CdZnO2 (R3m), +0.5% biaxial strain in the (11-20) plane; PBE+D4; volume: 14.4 Å³/atom
rock-salt chromium nitride; PET-OMat-S (machine-learned potential) (remark: not the ground state); volume: 8.8 Å³/atom; vs observed: volume = 8.92 Å³/atom (diffraction)
monoclinic ZrHfN₂ (C2, #5); GGA-PBEsol; calculated band gap: 0.00 eV
orthorhombic SnGeSe₂ (Pmn2₁, #31), (010) biaxial strain, ε = +1.2%; rev-vdW-DF2; energy relative to the unstrained cell: 1.672 meV/atom; mean in-plane stress, positive in tension: 0.930 GPa
Au2BiSbS4 (Cc); HSEsol; calculated band gap: 1.94 eV
hexagonal GaSc₂N₃ (P6̄m2, #187); BLYP; calculated smallest direct gap: 0.849 eV
SiGe (P3m1), +2.4% biaxial strain in the (0001) plane; GFN1-xTB (tight binding); energy relative to the unstrained cell: 12.49 meV/atom; mean in-plane stress, positive in tension: 3.414 GPa
ZrN (P63/mmc), on the lattice of TaN; r2SCAN+rVV10; density of states within about 0.2 eV of the Fermi level: 0.435 states/eV per atom; mean Fermi velocity: 5.623 10⁵ m/s
tetragonal ZrMnLi₂F₈ (I4̄, #82); PBE+U; net magnetic moment: 0.42 μB/atom
rhombohedral WSn₂SiO₈ (R3m, #160); r²SCAN; volume: 26.5 Å³/atom
Li4ScMn3O8 (C2/m); PBE+U; volume: 9.7 Å³/atom
hexagonal ZrSiC₂ (P6₃mc, #186); GW (G0W0 from PBE); calculated smallest direct gap: 1.184 eV
CaGeSn2O6 (P4/mmm); MACE-MPA-0 (machine-learned potential); formation energy: -1.67 eV/atom
monoclinic Cr₂Nb₃N₅ (C2/m, #12), (100) biaxial strain, ε = +3.6%; GGA-PBE; lattice constant a: 9.740 Å; lattice constant b: 4.466 Å; lattice constant c: 7.062 Å; density: 7.128 g/cm³; mean distance to the nearest neighbour: 2.099 Å; shortest distance from N to its first shell of neighbours: 2.044 Å
NaCuH2Se2 (C2); HSE03; calculated smallest direct gap: 3.203 eV
tetragonal VTaS₅ (I4mm, #107), at 6 gigapascals; GGA-PBEsol; volume: 26.6 Å³/atom
orthorhombic Ag₂Mg (Immm, #71), -1.5% [001] uniaxial strain; EAM (force field) (remark: doubtful: it relaxed to a cell whose proportions differ from the given one's by over 8%; without LO-TO splitting); highest zone-center phonon frequency: 270 cm-1
Cs2AuGaI6 (P4/mmm); PET-OMat-S (machine-learned potential); formation energy: -0.90 eV/atom
cubic Ga₃ScN₄ (Pm3̄m, #221), (110) biaxial strain, ε = +1.5%; GGA-PBE; volume: 10.6 Å³/atom
WSSe (P-6m2); GFN1-xTB (tight binding); volume: 17.8 Å³/atom
rhombohedral CrRuCN (R3m, #160), at 5 gigapascals; GGA-PBE; density of states within about 0.2 eV of the Fermi level: 0.775 states/eV per atom; mean Fermi velocity: 1.720 10⁵ m/s; spin polarisation near the Fermi level: 48.71 %; largest spin moment on one atom: 1.926 μB
tetragonal Hf₂PbBaO₆ (P4/mmm, #123), (110) biaxial strain, ε = +1.5%; MACE-MPA-0 (machine-learned potential); energy relative to the unstrained cell: 6.156 meV/atom; mean in-plane stress, positive in tension: 4.387 GPa
tetragonal NbRb₃Te₄ (I4̄2m, #121); MACE-MPA-0+D3(BJ) (machine-learned potential) (remark: without LO-TO splitting); highest zone-center phonon frequency: 244 cm-1
HfZrS2Se2 (P-3m1), -2% biaxial strain in the (0001) plane; PBE+D3(BJ); lowest optical phonon at the zone centre (negative if imaginary): 27.35 cm⁻¹
rhombohedral AlIn₂YO₆ (R3, #146), constrained to the ScIn₂AlO₆ lattice; LDA; mean electron effective mass: 0.33 m_e
monoclinic NbZn₂AsO₇ (C2/m, #12); GGA-PBEsol; volume: 12.7 Å³/atom
tetragonal Sn₃GeO₈ (I4̄2m, #121); HSE06@PBE; calculated smallest direct gap: 2.741 eV
hexagonal SnSc₂CoO₆ (P6̄m2, #187); MACE-MPA-0 (machine-learned potential); elastic constant C44: 66.57 GPa
TiSnS2Se2 (Pm); rev-vdW-DF2; formation energy: -0.77 eV/atom
hexagonal Zr₂HfN₃ (P6₃/mmc, #194); GGA-PBEsol; volume: 11.6 Å³/atom
orthorhombic TiHfSr₂O₆ (Amm2, #38), (100) biaxial strain, ε = +1.5%; r²SCAN; energy relative to the unstrained cell: 4.787 meV/atom; mean in-plane stress, positive in tension: 3.731 GPa
monoclinic Zn₃HgS₄ (Pm, #6); GGA-PBEsol; lattice constant a: 6.368 Å; lattice constant b: 3.855 Å; lattice constant c: 6.732 Å; density: 5.274 g/cm³; mean distance to the nearest neighbour: 2.343 Å; β of the conventional cell: 90.11 °